Computed values

According to LDA, WC-type molybdenum phosphide has a density of states N(E) averaged over approximately E_F ± 0.2 eV of 0.381 states/eV per atom and a mean Fermi velocity ⟨v_F⟩ of 6.347 10⁵ m/s. At the vdW-DF3-opt1 level, In2CO [I-42d, tetragonal] shows a density of states N(E) averaged over approximately E_F ± 0.2 eV of 0.121 states/eV per atom. At the PBEsol level, Heusler GaMnCo2 [Fm-3m, cubic] (-2% equibiaxial strain in (111)) shows a density of states N(E) averaged over approximately E_F ± 0.2 eV of 0.522 states/eV per atom, a mean Fermi velocity ⟨v_F⟩ of 1.925 10⁵ m/s, a spin polarisation near the Fermi level of 79.83 %, a largest atomic spin magnetic moment of 2.588 μB, a strain-induced change in total energy of 14.23 meV/atom and an average in-plane stress (tensile positive) of -10.59 GPa. When unstrained GaMnCo2 (L21, Fm-3m) is measured, the ordered moment is 3 μB (for Mn). At the PBEsol level, DyNaS2 [R-3m, rhombohedral] (+2% equibiaxial strain in (11-20)) shows a density of states N(E) averaged over approximately E_F ± 0.2 eV of 1.475 states/eV per atom, a mean Fermi velocity ⟨v_F⟩ of 0.456 10⁵ m/s, a spin polarisation near the Fermi level of -100 %, a largest atomic spin magnetic moment of 4.819 μB, a strain-induced change in total energy of 5.163 meV/atom and an average in-plane stress (tensile positive) of 1.814 GPa. According to r2SCAN, Cu4SnIn [F-43m, cubic] (fixed InNbCu4 cell) has a density of states N(E) averaged over approximately E_F ± 0.2 eV of 0.232 states/eV per atom. At the r2SCAN+SOC level, Zr3Sb2 [R-3m, rhombohedral] shows a density of states N(E) averaged over approximately E_F ± 0.2 eV of 0.876 states/eV per atom. At the HSE06 level, Ca2MnO3 [Immm] shows a density of states N(E) averaged over approximately E_F ± 0.2 eV of 0.109 states/eV per atom, a spin polarisation near the Fermi level of 21.67 % and a largest atomic spin magnetic moment of 3.037 μB. At the PBEsol level, Ti4Al3 [P6/mmm] (+4.5% shear strain between [1-100] and [0001]) shows a density of states N(E) averaged over approximately E_F ± 0.2 eV of 0.608 states/eV per atom, a strain-induced change in total energy of 9.204 meV/atom and a shear stress of 4.070 GPa. At the HSE06 level, Pb2Ag2ScCa [P-3m1, trigonal] shows a density of states N(E) averaged over approximately E_F ± 0.2 eV of 0.373 states/eV per atom. According to LDA, NiAs-type chromium(II) selenide [P63/mmc, hexagonal] (remark: not the ground state) has a density of states N(E) averaged over approximately E_F ± 0.2 eV of 0.744 states/eV per atom, a mean Fermi velocity ⟨v_F⟩ of 3.348 10⁵ m/s, a spin polarisation near the Fermi level of 2.07 % and a largest atomic spin magnetic moment of 2.367 μB. As measured, it has an ordered moment of 2.9 μB (powder, for Cr, in the basal plane, neutron diffraction). According to LDA, ordered TaW0.5Mo0.5As2 [Amm2, orthorhombic] (fixed Ta2WMoP4 cell) has a density of states N(E) averaged over approximately E_F ± 0.2 eV of 0.376 states/eV per atom. According to LAK, Co2C (dicobalt carbide) [Pnnm, orthorhombic] ((001)-plane biaxial strain: -2.25%, cell clamped out of plane) has a density of states N(E) averaged over approximately E_F ± 0.2 eV of 0.871 states/eV per atom, a strain-induced change in total energy of 18.06 meV/atom and an average in-plane stress (tensile positive) of -14.75 GPa. At the LDA level, Zn2IrY3 [P4/mmm, tetragonal] shows a density of states N(E) averaged over approximately E_F ± 0.2 eV of 0.699 states/eV per atom. According to rMS-RPBEl, ZnYCa [I4mm, tetragonal] has a density of states N(E) averaged over approximately E_F ± 0.2 eV of 1.005 states/eV per atom and a mean Fermi velocity ⟨v_F⟩ of 2.615 10⁵ m/s. At the rVV10 level, YGaH6 [R-3m] shows a density of states N(E) averaged over approximately E_F ± 0.2 eV of 0.082 states/eV per atom. According to HISS, SnGa2CuSr [Imm2, orthorhombic] (fixed SrAuGa2Sn cell) has a density of states N(E) averaged over approximately E_F ± 0.2 eV of 0.307 states/eV per atom. At the HSE06 level, IrNb4 [I4/m, tetragonal] shows a density of states N(E) averaged over approximately E_F ± 0.2 eV of 0.473 states/eV per atom, a G_H of 80.90 GPa, an E_VRH of 216.6 GPa, a second-order elastic constant C11 of 342.7 GPa, a second-order elastic constant C12 of 163.9 GPa and a second-order elastic constant C13 of 166.4 GPa. According to MS-PBEl, NbNi3 [Pmmn] has a density of states N(E) averaged over approximately E_F ± 0.2 eV of 0.639 states/eV per atom. At the PBEsol level, PdPtNi2V2 [Pmm2, orthorhombic] shows a density of states N(E) averaged over approximately E_F ± 0.2 eV of 0.830 states/eV per atom. At the OFR2 level, CdLaMg4 [P4/mmm, tetragonal] shows a density of states N(E) averaged over approximately E_F ± 0.2 eV of 0.485 states/eV per atom. According to LDA (VWN), HgTa8 [I4/mmm, tetragonal] has a density of states N(E) averaged over approximately E_F ± 0.2 eV of 0.851 states/eV per atom. At the r2SCAN level, Sc2InN [P63/mmc] (on the lattice of Y2InN) shows a density of states N(E) averaged over approximately E_F ± 0.2 eV of 0.646 states/eV per atom. At the AM05 level, ZrAuGa [C2/m] shows a density of states N(E) averaged over approximately E_F ± 0.2 eV of 0.712 states/eV per atom. At the PBEsol level, ordered Mg0.5Hg0.5S [Pmmn, orthorhombic] shows a density of states N(E) averaged over approximately E_F ± 0.2 eV of 0.113 states/eV per atom. According to rMS-RPBEl, W2NiCoSb4 [P-3m1, trigonal] has a density of states N(E) averaged over approximately E_F ± 0.2 eV of 0.451 states/eV per atom. At the r2SCAN+SOC level, TiPb2S3Se3 [P3m1] (on the lattice of TiSn2S3Se3) shows a density of states N(E) averaged over approximately E_F ± 0.2 eV of 0.170 states/eV per atom. According to WC, MgCaBa [I4mm, tetragonal] ((110)-plane biaxial strain: +2%, cell clamped out of plane) (remark: doubtful: it relaxed to a cell whose proportions differ from the given one's by over 8%) has a density of states N(E) averaged over approximately E_F ± 0.2 eV of 0.892 states/eV per atom, a mean Fermi velocity ⟨v_F⟩ of 3.738 10⁵ m/s, a strain-induced change in total energy of 4.659 meV/atom and an average in-plane stress (tensile positive) of 0.961 GPa. At the AM05 level, MoN [P63/mmc] shows a density of states N(E) averaged over approximately E_F ± 0.2 eV of 0.372 states/eV per atom. At the r2SCAN+SOC level, Al2Pt2LaZn [P-3m1, trigonal] shows a density of states N(E) averaged over approximately E_F ± 0.2 eV of 0.407 states/eV per atom. At the PBEsol level, HgW8 [I4/mmm, tetragonal] (ε_[001] = +3.6%, uniaxial) shows a density of states N(E) averaged over approximately E_F ± 0.2 eV of 0.775 states/eV per atom, a strain-induced change in total energy of 19.02 meV/atom and a uniaxial stress σ (positive in tension) of 10.29 GPa. According to HSE12, MgPtNiZn [I-4m2] has a density of states N(E) averaged over approximately E_F ± 0.2 eV of 0.199 states/eV per atom and a mean Fermi velocity ⟨v_F⟩ of 11.48 10⁵ m/s. According to PBEsol+U, NiCeAs [P63/mmc, hexagonal] has a density of states N(E) averaged over approximately E_F ± 0.2 eV of 2.193 states/eV per atom, a spin polarisation near the Fermi level of 56.90 % and a largest atomic spin magnetic moment of 0.599 μB.